r2SCAN+D3(BJ) gives BrCd₄Cl₇ [Pm] a mean atomic volume of 25.4 A^3/atom.
DFT (LDA) predicts that potassium thallium bromide (KTlBr₂) [P4/mmm] has a mean atomic volume of 32.7 A^3/atom.
PET-MAD-S 1.6 (machine-learned potential) gives W3P [Pm-3n] a mean atomic volume of 14.7 A^3/atom.
DFT-PBEsol gives CoAuBi3 [P21/m] (+1% biaxial strain in the (001) plane) a mean atomic volume of 24.0 A^3/atom.
MS1 predicts that sodium lithium magnesium sulfide (NaLiMgS₂) [P3m1] has a mean atomic volume of 19.5 A^3/atom.
HSE03 predicts that scandium orthotantalate [C2/c] has a mean atomic volume of 11.0 A^3/atom.
DFT (LDA) gives Y3GaO6 [Cmc21] a mean atomic volume of 12.7 A^3/atom.
DFT-PBEsol predicts that AsB₂K₆P₃ [P1] has a mean atomic volume of 28.6 A^3/atom.
DFT-PBEsol predicts that Ga3Al3N2As4 [P3m1] has a mean atomic volume of 18.7 A^3/atom.
PET-OMat-S+D3(BJ) (machine-learned potential) gives ZrSn2S5Se [P3m1] (+0.8% biaxial strain in the (0001) plane) a mean atomic volume of 23.1 A^3/atom.
vdW-DF predicts that pseudocubic Si3P4 [P-43m] (-0.75% biaxial strain in the (110) plane) has a mean atomic volume of 19.7 A^3/atom.
DFT-r2SCAN gives MgYInCu intermetallic [F-43m] a mean atomic volume of 21.1 A^3/atom.
revTPSS gives MgSe [R3m] a mean atomic volume of 26.6 A^3/atom.
DFT-r2SCAN predicts that MgYIr2Ga2 [P-3m1] (-2% biaxial strain in the (0001) plane) has a mean atomic volume of 17.2 A^3/atom.
DFT-r2SCAN gives Cs2KRbPt2C4 [Cm] a mean atomic volume of 27.4 A^3/atom.
DFT-PBEsol gives TaNbPd₂ intermetallic [P4mm] a mean atomic volume of 16.1 A^3/atom.
DFT-HSE06 gives SrPdIrGe2 [I-4m2] a mean atomic volume of 19.3 A^3/atom.
optPBE-vdW predicts that TaW₂Cr intermetallic [Imm2] has a mean atomic volume of 15.6 A^3/atom.
DFT (LDA) predicts that ClO₂Rb [Cmcm] has a mean atomic volume of 17.9 A^3/atom.
revTPSS predicts that W₃Mn intermetallic [Fm-3m] has a mean atomic volume of 14.5 A^3/atom.
HSE03+SOC gives BaZnGa2Al [I-4m2] (+2% uniaxial strain along [001]) a mean atomic volume of 22.6 A^3/atom.
DFT (LDA) gives MgRuPdIn intermetallic [F-43m] (-1.6% biaxial strain in the (111) plane) a mean atomic volume of 14.9 A^3/atom.
MACE-MPA-0 (machine-learned potential) predicts that CSi₂Sn₅ [Cmm2] (remark: doubtful: it relaxed to a cell whose proportions differ from the given one's by over 8%) has a mean atomic volume of 25.6 A^3/atom.
r2SCAN+D3(BJ) predicts that Pt₂Pd₂In intermetallic [Immm] has a mean atomic volume of 15.7 A^3/atom.
SCAN gives cadmium palladium arsenide (CdPd₅As) [P4/mmm] a mean atomic volume of 15.9 A^3/atom.
DFT (LDA) predicts that TiSi3C4 [Pmm2] has a mean atomic volume of 10.7 A^3/atom.
DFT-HSE06 predicts that Mn2FeRu [Pmm2] (at 4 GPa) has a mean atomic volume of 10.7 A^3/atom.
DFT-HSE06 gives lanthanum nickel germanide (La₂Ni₃Ge) [P-6m2] (-0.5% biaxial strain in the (0001) plane) a mean atomic volume of 20.0 A^3/atom.
SCAN0 predicts that As₂CuGa₃Se₂ [P-4m2] (at 3 GPa) has a mean atomic volume of 21.2 A^3/atom.
DFT-PBEsol predicts that Ag₂CuSbTe₄ [I-42m] (+1% uniaxial strain along [100]) has a mean atomic volume of 30.3 A^3/atom.
DFT-r2SCAN predicts that B₃Ca₄LaO₁₀ [Cm] (at 2.5 GPa) has a mean atomic volume of 12.6 A^3/atom. When B3Ca4LaO10 (Cm) at ambient pressure is measured, the volume is 13.01 Å³/atom (diffraction).
rev-vdW-DF2 gives Al₃AsInSb₃ [Amm2] a mean atomic volume of 29.9 A^3/atom.